{"compound": "beta-Si3N4", "space_group": "P63/m", "system": "+2.25% shear strain between [0001] and [1-100]", "method": "hybrid DFT (HSE06)", "calculated minimum direct band gap [eV]": 6.025, "measured": "unstrained Si3N4 (γ, spinel, Fd-3m): band gap = 5.05 eV (direct)"}
{"compound": "orthorhombic MoV2O8", "space_group": "Cmm2", "system": "-1% axial strain in the [100] direction", "method": "DFT (r2SCAN)", "calculated minimum direct band gap [eV]": 1.760}
{"compound": "triclinic Al2AsPSe8", "space_group": "P1", "system": "using the Sc2AsPSe8 cell parameters", "method": "HSE06+D3(BJ)", "calculated minimum direct band gap [eV]": 1.747}
{"compound": "cubic LaSeCl", "space_group": "F-43m", "method": "DFT (r2SCAN)", "calculated minimum direct band gap [eV]": 3.605}
{"compound": "tetragonal Cs4OBrI", "space_group": "I4mm", "method": "optB88-vdW", "calculated minimum direct band gap [eV]": 0.572}
{"compound": "scheelite-type ScVO4", "space_group": "I41/a", "system": "+2% biaxial strain in the (110) plane, other dimensions held", "method": "DFT-PBEsol", "calculated minimum direct band gap [eV]": 2.341, "measured": "unstrained ScVO4 (I41/amd): optical gap = 3.49 eV (77 K, lowest band of the luminescence excitation spectrum)"}
{"compound": "rhombohedral MoLi3O3F3", "space_group": "R3", "system": "pressurized to 1.5 GPa", "method": "hybrid DFT (HSE06)", "calculated minimum direct band gap [eV]": 5.766}
{"compound": "monoclinic Sr6S5Se", "space_group": "C2/m", "method": "hybrid DFT (HSE06)", "calculated minimum direct band gap [eV]": 3.805}
{"compound": "monoclinic ordered NaAlS1.5Te0.5", "space_group": "C2", "method": "Hartree-Fock+SOC", "calculated minimum direct band gap [eV]": 10.11}
{"compound": "triclinic ordered BaGaTa0.5Nb0.5O5", "space_group": "P-1", "system": "-1.2% (001) biaxial strain", "method": "hybrid DFT (HSE06)", "calculated minimum direct band gap [eV]": 4.815}
{"compound": "monoclinic PbMgP2O8", "space_group": "C2/m", "method": "WC", "calculated minimum direct band gap [eV]": 1.167}
{"compound": "rhombohedral ordered Mg0.4Zn0.6S0.8Te0.2", "space_group": "R3m", "method": "r2SCAN+D4", "calculated minimum direct band gap [eV]": 0.734}
{"compound": "trigonal Zr2HfSiC4", "space_group": "P3m1", "system": "-0.75% (11-20) biaxial strain", "method": "DD-r2SCANH", "calculated minimum direct band gap [eV]": 1.603}
{"compound": "tetragonal Na2Mg2PBi", "space_group": "P4mm", "method": "B3PW91", "calculated minimum direct band gap [eV]": 1.516}
{"compound": "orthorhombic BaGeF4", "space_group": "Amm2", "method": "EV93", "calculated minimum direct band gap [eV]": 5.076}
{"compound": "tetragonal ordered MgSe0.5Te0.5", "space_group": "I-42d", "system": "+1.5% (100) biaxial strain", "method": "hybrid DFT (HSE06)", "calculated minimum direct band gap [eV]": 3.194}